| formula | space group | system | experiment | method | result |
|---|---|---|---|---|---|
| trigonal Sn2Sb12P7 | P-3 | - | - | r²SCAN | width of the energy window where the principal components of Re ε differ in sign 0.00 eV; CIE 1976 a,b chroma 0.00; CIE 1976 lightness (L*) 84; a* (redness/greenness) 0.00; b* (yellowness/blueness) 0.00; minimum ħω_p over polarizations 2.75 eV |
| trigonal Li3S2 | P-3m1 | - | - | r²SCAN | magnetic moment per atom 0.00 μ_B/atom |
| Cu2Th9P2O16 | R-3m | temperature: 300 | - | Boltzmann equation in r2SCAN | direction-averaged lattice contribution to the thermal conductivity at 300 K from Boltzmann transport theory at the r2SCAN level 7.27 W/(m K); lattice thermal conductivity along the least conductive direction at 300 K (r2SCAN) 3.73 W/(m K); ratio of the largest to the smallest principal lattice thermal conductivity at 300 K calculated with r2SCAN 2.4; mean relative phonon linewidth at 300 K (r2SCAN) 1.9 %; relative coherence contribution to the lattice thermal conductivity at 300 K (BTE, r2SCAN) 15 % |
| Sc2HfAs2Te | P63/mmc | - | - | r²SCAN | solar absorption efficiency of a flat surface 53 %; negative of the ratio of the real to the imaginary part of the permittivity at 633 nm 0.15; reflectance R at λ = 633 nm 38 %; luminous transmittance T_lum at a film thickness of 10 nm 55 % |
| orthorhombic ScBeZn | Imma | - | - | PBEsol with the coupling to phonons | γ 7.71 mJ/(mol K²) |
| tetragonal LiZr2GaAl4 | P4/mmm | - | - | GGA-PBEsol | E_f -0.47 eV atom⁻¹ |
| Cs2HfI6 | Fm-3m | - | - | r2SCAN+rVV10 | orientation-averaged dn/dp 85.91 10⁻³ per GPa; maximum stress-optic coefficient 39.51 per TPa; largest longitudinal-mode acousto-optic figure of merit 207.81 10⁻¹⁵ s³/kg; maximum Brillouin figure of merit n⁷p²/(ρv) 892 10⁻⁹ m² s/kg |
| Ta2ReTc | P4/mmm | - | - | r²SCAN | density 16.69 g cm⁻³; energy above the lowest-energy combination of other phases 0 meV/atom; cohesive energy per atom 7.97 eV atom⁻¹; N(EF) 0.20 per eV per atom |
| Li2CaC6P | P3m1 | - | - | GGA-PBE | E_f -0.29 eV atom⁻¹ |
| cubic La4AlCl3 | Pm-3m | - | - | r2SCAN+rVV10 | density 5.35 g cm⁻³; energy above the lowest-energy combination of other phases 36 meV/atom; cohesive energy per atom 4.63 eV atom⁻¹; N(EF) 0.67 per eV per atom |
| rhombohedral Na2PdAg3 | R-3m | - | - | GGA-PBEsol | logarithmically averaged phonon energy ħω_log 10.4 meV; λep⟨(ħω)²⟩ 23 meV² |
| Y3Pa2Ir3 | P63/mcm | - | - | r²SCAN | transport spin polarization (negative if minority spins dominate) 0.0 %; minimum plasma frequency over all directions 1.96 eV; ωp (maximum over directions) 2.10 eV; ρ × λ 22.2 10⁻¹⁶ Ω m²; ρλ along the best axis 21.3 10⁻¹⁶ Ω m²; ρ × λ (worst-case axis) 22.7 10⁻¹⁶ Ω m² |
| tetragonal V3Pt | P4/mmm | - | V3Pt (Pm-3n): volume = 13.89 Å³/atom (diffraction) | r²SCAN | cell volume per atom 13.8 Å3/atom |
| orthorhombic mercury(II) bromide iodide (HgIBr) | Pmmn | - | HgIBr (alloy, Cmc21): band gap = 2.7 eV (approximate absorption edge from UV-vis diffuse reflectance) | r2SCAN+rVV10 | theoretical band gap Eg 1.31 eV |
| hexagonal Nb5Si3B | P63/mcm | - | - | r²SCAN | intrinsic resistivity at 300 K 39.6 μΩ·cm |
| hexagonal NiGa | P6/mmm | - | - | r²SCAN | electron-phonon resistivity at 300 K along the direction of highest conductivity 2.88 μΩ·cm; resistivity anisotropy ρ_max/ρ_min 8.87; phonon-limited resistivity at 77 K from the Ziman formula (r2SCAN) 0.99 μΩ·cm; phonon-limited temperature coefficient of resistivity α (r2SCAN, 300 K) 0.37 % per K; r2SCAN Drude scattering time τ at 300 K 22.1 fs; unscreened plasma frequency ωp from the r²SCAN functional 5.61 eV |